Calculated properties

Crystal; Space group; Case; Theory; Remark; Result; experimental value
monoclinic BaCaO₆Ti₂; Pm, #6; -; PW91; -; conduction-band effective mass 0.75 m_e; -
CuPt-ordered GaInP₂; R3m, #160; +2% equibiaxial strain in (0001), other strain components zero; PBE; -; lowest zone-centre optic mode frequency (negative when imaginary) 65.72 cm⁻¹; -
cubic LuPd₃; Pm3̄m, #221; -; PBE; -; compression modulus 135 GPa; -
monoclinic CGeSn₄; Cm, #8; -; PBEsol; -; enthalpy of formation 0.40 eV per atom; -
rhombohedral Li₂NbO₆Ta; R3, #146; +1.6% equibiaxial strain in (0001), other strain components zero; LDA; -; "hole eff. mass (directional harmonic avg.) 2.333 m_e; strain energy 4.043 meV per atom; half-trace of the in-plane stress tensor (compression negative) 4.368 GPa"; -
rock-salt NZr; -; -; LAK; -; "average DOS within approximately ±0.2 eV of the Fermi level 0.334 states/eV per atom; mean Fermi velocity ⟨v_F⟩ 10.25 10⁵ m/s; G_VRH 148.4 GPa; aggregate Young's modulus Y (VRH) 371.9 GPa; c11 524.2 GPa; c12 113.8 GPa"; shear modulus 160 GPa, Young's modulus 510 GPa (fcc), C11 471 GPa (295 K, neutron scattering), C12 88 GPa (295 K, neutron scattering)
rhombohedral Na₂NiO₆Se₂; R3̄m, #166; -; r²SCAN; -; max. atomic spin moment m_s 1.680 μ_B; -
Ag2Cu3NiSn2; Amm2; +1% biaxial strain in the (001) plane; LAK; -; average DOS within approximately ±0.2 eV of the Fermi level 0.379 states/eV per atom; -
Zr2TaNbN4; Pmm2; +1% biaxial strain in the (001) plane; r²SCAN; -; "average DOS within approximately ±0.2 eV of the Fermi level 0.313 states/eV per atom; strain energy 4.246 meV per atom; half-trace of the in-plane stress tensor (compression negative) 6.129 GPa"; -
tetragonal O₃W; P4/nmm, #129; +1.6% equibiaxial strain in (001), other strain components zero; WC; -; lowest zone-centre optic mode frequency (negative when imaginary) -221.4 cm⁻¹; -
In2O2Te; I4/mmm; -; MACE-MPA-0 (machine-learned potential); -; V/N 18.0 Å3/atom; -
rhombohedral AlInO₃; R3c, #161; -; r²SCAN; without LO-TO splitting; highest optical phonon frequency at Γ 698 cm⁻¹; -
rhombohedral As₂Ga₄InP₃; R3m, #160; (101̄0) in-plane biaxial strain of -2%; PBEsol; -; "hole eff. mass (directional harmonic avg.) 0.160 m_e; strain energy 9.058 meV per atom; half-trace of the in-plane stress tensor (compression negative) -3.244 GPa"; -
monoclinic SSe₇W₄; Cm, #8; ε = +3% along [100], all other strain components zero; PBE+D3(BJ); -; "mean nearest-neighbour (NN) spacing 2.506 angstrom; shortest bond length from Se to its first coordination sphere 2.535 angstrom; longest Se–neighbour distance in the first coordination sphere 2.549 angstrom"; -
CdHgZnSe3; P3m1; -; PET-OMat-S+D3(BJ) (machine-learned potential); -; "G_VRH 16.59 GPa; aggregate Young's modulus Y (VRH) 44.95 GPa; c11 71.96 GPa; c12 41.63 GPa; c13 36.26 GPa; c33 92.09 GPa"; -
Mn2SeTe; P-6m2; -; LDA; doubtful; average DOS within approximately ±0.2 eV of the Fermi level 0.153 states/eV per atom; -